DFT results

- PdRhO4 [P2/m, No. 10]: r²SCAN volume per atom 10.4 Å3/atom
- IrWTe4 [Pmn2_1, No. 31]: r²SCAN+rVV10 volume per atom 26.3 Å3/atom
- CdSnF4 [Pnna, No. 52]: GGA-PBEsol volume per atom 15.1 Å3/atom
- aluminum tantalate [I4_1md, No. 109]: HSE volume per atom 10.3 Å3/atom; vs measured: AlTaO4 (C2/m): volume = 11.73 Å³/atom (diffraction)
- copper metaborate [Pccn, No. 56]: r²SCAN volume per atom 9.0 Å3/atom; vs measured: CuB2O4 (I-42d): volume = 8.90 Å³/atom (diffraction)
- Mg3Ge3V2O12 [C2/c, No. 15]: r²SCAN+U volume per atom 10.8 Å3/atom
- Cs3TaO4 [Pmmn, No. 59]: r²SCAN+rVV10 volume per atom 24.4 Å3/atom
- NbIn7Sb8 [F-43m, No. 216]: r²SCAN+rVV10 volume per atom 34.4 Å3/atom
- CsZnPH4Br4 [Pnma, No. 62]: r²SCAN volume per atom 24.8 Å3/atom
- InGa2AsSe3 [Pmm2]: r²SCAN+rVV10 volume per atom 25.9 Å3/atom
- Ag2Nb3O7F3 [Cc, No. 9]: r²SCAN+rVV10 volume per atom 13.6 Å3/atom
- Co4B6O13 [I-43m, No. 217]: HSE volume per atom 9.1 Å3/atom; vs measured: volume = 9.11 Å³/atom (diffraction)
- MgB2C2 [Pnnm, No. 58]: HSE volume per atom 9.2 Å3/atom
- NH4ZnF3 [P-4m2, No. 115]: HSE volume per atom 7.9 Å3/atom
- SrCe2O2 [I4/mmm, No. 139]: r²SCAN volume per atom 31.7 Å3/atom
- InTa2WSe6 [P-6]: r²SCAN volume per atom 25.3 Å3/atom
- Pt8Pb [P-3m1, No. 164], spin polarisation off: r²SCAN volume per atom 16.1 Å3/atom
- NaLi5Co8Al10 [P4mm]: r²SCAN volume per atom 14.3 Å3/atom
- PdPt3Sn4S4 [P1]: r²SCAN+rVV10 volume per atom 19.3 Å3/atom
- HfGe2 [Cmcm]: r²SCAN volume per atom 17.8 Å3/atom; vs measured: volume = 18.03 Å³/atom (diffraction)
- SrCaY8Th2C15 [P2/m, No. 10]: GGA-PBEsol volume per atom 16.3 Å3/atom
- Ba3SrZr4O11Te [P4/nmm, No. 129]: r²SCAN volume per atom 16.5 Å3/atom
- LiAlMo2N4 [Pnnm, No. 58]: r²SCAN volume per atom 9.0 Å3/atom
- palladium ditelluride [Pnnm, No. 58]: r²SCAN volume per atom 25.9 Å3/atom; vs measured: PdTe2 (P-3m1): volume = 23.90 Å³/atom (113 K, diffraction)